{"compound": "NiPt", "space_group": "R-3m, rhombohedral", "system": "(10-10) face, d_slab = 4.6 Å", "method": "PBEsol", "magnetization M [Bohr magnetons per atom]": 0.56}
{"compound": "titanium monosulfide", "system": "(10-10)-oriented slab, roughly 8 Å in thickness, outermost S sites occupied by Se", "method": "PBE", "magnetization M [Bohr magnetons per atom]": 0.27}
{"compound": "beta-iron monoboride", "space_group": "Pnma, orthorhombic", "measured": "saturation moment per atom 0.56 μB (FeB type, bulk magnetic measurements)", "method": "PBE", "magnetization M [Bohr magnetons per atom]": 0.59}
{"compound": "Ta4Cr3WN8", "space_group": "P-6m2, hexagonal", "method": "PBEsol", "magnetization M [Bohr magnetons per atom]": 0.18}
{"compound": "MnFeSe2", "space_group": "P-4m2, tetragonal", "system": "2D sheet, 4-layer slab", "method": "PBE", "magnetization M [Bohr magnetons per atom]": 0.83}
{"compound": "NiFe", "system": "(101)-oriented slab, film thickness ~8 Å", "method": "PBEsol", "magnetization M [Bohr magnetons per atom]": 1.72}
{"compound": "MoCo3", "space_group": "Pm-3m", "method": "r2SCAN", "magnetization M [Bohr magnetons per atom]": 0.28}
{"compound": "L12 Fe3Pt", "system": "(111) face, d_slab = 8.5 Å", "method": "WC", "magnetization M [Bohr magnetons per atom]": 2.12}
{"compound": "L12 Fe3Pd", "system": "(111) face, d_slab = 6.5 Å", "method": "PBEsol", "magnetization M [Bohr magnetons per atom]": 2.26}
{"compound": "ZrVS2Se2", "space_group": "Pm", "method": "vdW-DF-C09", "magnetization M [Bohr magnetons per atom]": 0.17}
{"compound": "TiTaV2O8", "space_group": "P2/m, monoclinic", "method": "PBEsol", "magnetization M [Bohr magnetons per atom]": 0.25}
{"compound": "MnFeB2", "space_group": "Pmc21", "system": "(010) surface, 8.1 Å film", "method": "PBEsol", "magnetization M [Bohr magnetons per atom]": 0.85}
{"compound": "Fe5Co2MnPtNi", "space_group": "Pm, monoclinic", "method": "PBEsol", "remark": "doubtful", "magnetization M [Bohr magnetons per atom]": 1.93}
{"compound": "Co2Ni2CuPd3", "space_group": "Pmm2, orthorhombic", "method": "PBE", "magnetization M [Bohr magnetons per atom]": 0.72}
{"compound": "NiTiCl6", "space_group": "R3, rhombohedral", "system": "2D sheet, 2-layer slab", "method": "rev-vdW-DF2", "magnetization M [Bohr magnetons per atom]": 0.25}
{"compound": "AuCuFe2Bi2", "space_group": "P-4m2, tetragonal", "method": "PBEsol", "magnetization M [Bohr magnetons per atom]": 0.87}
{"compound": "CoAgAl", "space_group": "P3m1, trigonal", "system": "(11-20) face, d_slab = 7.0 Å", "method": "r2SCAN", "magnetization M [Bohr magnetons per atom]": 0.59}
{"compound": "nickel", "system": "(001) face, d_slab = 3.5 Å", "method": "PBEsol", "magnetization M [Bohr magnetons per atom]": 0.71}
{"compound": "TiRuV2O6", "space_group": "R3", "method": "PBE", "magnetization M [Bohr magnetons per atom]": 0.40}
{"compound": "RhCoAl2", "space_group": "P4/mmm", "system": "(110) surface, 6.2 Å film", "method": "PBE", "magnetization M [Bohr magnetons per atom]": 0.10}
{"compound": "Heusler Co2MnSi", "measured": "saturation moment per atom 1.268 μB (L2_1 full Heusler, 4 K, neutron diffraction)", "method": "PBE", "magnetization M [Bohr magnetons per atom]": 1.25}
{"compound": "Fe2RhCo", "space_group": "Cmcm", "system": "(001) surface, 8.3 Å film", "method": "LDA (VWN)", "magnetization M [Bohr magnetons per atom]": 2.14}
{"compound": "dhcp Co", "space_group": "P63/mmc", "system": "(0001) surface, 4.0 Å film", "method": "PBE", "magnetization M [Bohr magnetons per atom]": 1.66}
{"compound": "CoPt", "system": "(001)-oriented slab, parent-cubic {311} orientation, with a thickness of about 9 Å", "method": "LDA", "magnetization M [Bohr magnetons per atom]": 1.13}
{"compound": "FeB4", "space_group": "Pnnm", "system": "(010) surface, 5.3 Å film", "method": "PBEsol", "magnetization M [Bohr magnetons per atom]": 0.09}
{"compound": "europium telluride", "space_group": "Fm-3m, cubic", "system": "(001) face, d_slab = 15.9 Å", "method": "revPBE", "magnetization M [Bohr magnetons per atom]": 3.50}
{"compound": "CsCl-type iron rhodium", "measured": "saturation moment per atom 1.85 μB (CsCl-type, polycrystal, 52.0 at.% Rh; high-temperature ferromagnetic phase, extrapolated to 0 K, magnetization)", "method": "PBEsol", "magnetization M [Bohr magnetons per atom]": 2.09}
{"compound": "K4Mg3NiF12", "space_group": "Im-3m, cubic", "method": "r2SCAN", "magnetization M [Bohr magnetons per atom]": 0.10}
{"compound": "CoMoS2Se2", "space_group": "Cm, monoclinic", "system": "2D sheet, 1 monolayer", "method": "r²SCAN+rVV10", "magnetization M [Bohr magnetons per atom]": 0.17}
{"compound": "TiIrBr6", "space_group": "C2", "method": "r²SCAN+rVV10", "magnetization M [Bohr magnetons per atom]": 0.12}
{"compound": "MgP2TiS6", "space_group": "C2, monoclinic", "system": "2D sheet, 2-layer slab", "method": "r2SCAN", "remark": "not the ground state", "magnetization M [Bohr magnetons per atom]": 0.20}
{"compound": "FeCoPd", "space_group": "I4mm, tetragonal", "system": "(100) face, d_slab = 5.8 Å", "method": "PBE", "magnetization M [Bohr magnetons per atom]": 1.76}